Computed values

Task: estimate the GGA-PBEsol result for Sc₆Mg₆ReAu₁₁Sn₁₂ in Pm, #6.
Answer: volumetric mass density 8.75 g/cm^3 and Fermi-level density of states 0.44 per eV per atom

Task: estimate the r2SCAN+rVV10 result for Pb₂HgCrO₆ in P-1, #2.
Answer: cell volume per atom 16.4 Å^3/atom
When it is measured, the volume is 16.56 Å³/atom (293 K, diffraction).

Task: estimate the r²SCAN result for CoPt₆ in P-3m1, #164.
Answer: calculated energy band gap 0.00 eV

Q: What does r2SCAN+U give for a neutral O vacancy in W2Sb4O13 in P1?
A: The net magnetic moment of the vacancy supercell relative to the pristine supercell is 0.00 μ_B.

Q: What does r²SCAN give for the (10-12) facet of ScTiN₂ in P6₃/mmc, #194?
A: The surface formation energy is 1.98 J/m².

Task: estimate the r2SCAN+rVV10 result for HgBe₃Te₄ in I-42m, #121.
Answer: volumetric mass density 6.12 g/cm^3, ΔE vs. competing phases 31 meV/atom and E_coh per atom 3.16 eV atom⁻¹

Q: What does r²SCAN give for Tl₂Hf₇N₆ in R-3m, #166?
A: The formation energy per atom is -1.48 eV atom⁻¹.

Task: estimate the RPBE result for the (001) facet of Nb₂Al₂GeSi in Pmma, #51 (slab: large).
Answer: RPBE ΔE_ads(*O) 0.20 eV

Task: estimate the GGA-PBEsol result for Y4Hf6Ga2N5 in C2/m.
Answer: cell volume per atom 16.3 Å^3/atom

Q: What does HSE06 give for Ga₂VO₄(AsO₄) in P3₂21, #154?
A: The calculated smallest direct gap is 5.30 eV.

Q: What does r²SCAN give for EuF2 in Pnma?
A: The shear modulus of elasticity is 27 GPa and the Young's modulus is 73 GPa.
When EuF2 (fluorite, Fm-3m) is measured, the shear modulus is 30.81 GPa (300 K, Hill average, ultrasonic pulse).

Task: estimate the r²SCAN result for Dy6H in P-31m (remark: 4f moments left out; the magnetic order is undecided).
Answer: largest atom-resolved magnetic moment 0.13 μ_B, spontaneous magnetization 0.19 T and Fermi-level spin polarization magnitude 22 %

Task: estimate the r²SCAN result for Y₇Ga₁₆Sb in Cm, #8.
Answer: K0 71 GPa

Q: What does HSE06 give for BaZnO₂ in P3₁21, #152?
A: The calculated smallest direct gap is 3.96 eV and the calculated electronic band gap Eg with SOC included is 3.94 eV.

Task: estimate the r2SCAN+U result for Cs₂KCrF₆ in Fm-3m, #225 (remark: the magnetic order is undecided).
Answer: largest atom-resolved magnetic moment 2.42 μ_B, spontaneous magnetization 0.19 T and ferromagnetic stabilization energy relative to the lowest competing magnetic order 0.0 meV per magnetic atom

Q: What does r2SCAN+rVV10 give for GeAs₂O₇ in P2₁, #4?
A: The electron effective mass m* is 0.43 m_e.

Q: What does r2SCAN+U+rVV10 give for Cu₆SnO₈ in Fm-3m, #225?
A: The shear modulus of elasticity is 42 GPa and the Young's modulus is 116 GPa.

Q: What does r²SCAN give for Zr₆GeTa₂O₁₈ in C2/c, #15?
A: The shear modulus of elasticity is 81 GPa and the Young's modulus is 209 GPa.

Q: What does r²SCAN give for SrO₂ in I4₁/acd, #142?
A: The volumetric mass density is 4.65 g/cm^3, the ΔE vs. competing phases is 71 meV/atom and the E_coh per atom is 4.52 eV atom⁻¹.
In the lab, SrO2 (tetragonal, I4/mmm) shows a density of 4.78 g/cm³ (298 K).

Task: estimate the r²SCAN result for the (0001) facet of YInNHS₂ in R-3m, #166.
Answer: semilocal ionisation potential IP = E_vac − EV 7.14 eV and semilocal EA 4.51 eV

Q: What does r²SCAN give for a neutral Ti vacancy in TiNiRh₂ in P6₃/mmc, #194 (titanium chemical potential at its upper limit)?
A: The E_f is 4.70 eV.

Q: What does HSEsol give for Ca₂ZnN₂ in I4/mmm, #139?
A: The calculated energy band gap is 1.60 eV.
As measured, it has a band gap of 1.6 eV (crystalline Ca2ZnN2, powder).

Q: What does r2SCAN+rVV10 give for Na₃Ti₈B₁₈ in P-6m2, #187?
A: The formation energy per atom is -0.90 eV atom⁻¹.

Task: estimate the r²SCAN result for the (311) facet of NiZnAl₂ in Fm-3m, #225 (treated as non-magnetic).
Answer: work function φ 4.42 eV

Q: What does r²SCAN give for Zn₃N₂ in Ia-3, #206 (treated as non-magnetic)?
A: The volumetric mass density is 6.49 g/cm^3 and the E_coh per atom is 2.83 eV atom⁻¹.
Experimentally, Zn3N2 (cubic D5_3 type, Ia-3) has a density of 6.22 g/cm³.

Q: What does r²SCAN give for NaSc₆N₂ in P-3m1, #164?
A: The formation energy per atom is -0.88 eV atom⁻¹.

Q: What does revTPSS give for CrCo₂ in P6₃/mmc, #194?
A: The cell volume per atom is 10.4 Å^3/atom.

Task: estimate the r2SCAN+U+rVV10 result for SnV2O7 in Pa-3.
Answer: volumetric mass density 3.32 g/cm^3 and ΔE vs. competing phases 37 meV/atom

Task: estimate the r²SCAN result for Ba2Sc8Mg7Zr16C19 in R-3m.
Answer: surface energy γ of the lowest-energy face in its most stable termination 0.39 J/m² and Φ (lowest-energy face, lowest-energy termination) 2.41 eV

Task: estimate the the study of adsorption in BEEF-vdW (on RPBE's structures) result for the (0001) facet of Fe₃Co₁₄Ni₆B₆ in R-3m, #166.
Answer: BEEF-vdW ensemble uncertainty in the H adsorption energy 0.07 eV, BEEF-vdW ensemble spread in ΔE_ads(OH) 0.22 eV and σ_BEEF-vdW(ΔE_ads(H) − ΔE_ads(OH)) 0.24 eV

Task: estimate the G0W0 with spin-orbit coupling result for Hg3CdZn4Se8 in P-4.
Answer: calculated energy band gap 1.11 eV

Q: What does r2SCAN+rVV10 give for SnGeF₈ in C2/m, #12?
A: The cell volume per atom is 12.4 Å^3/atom.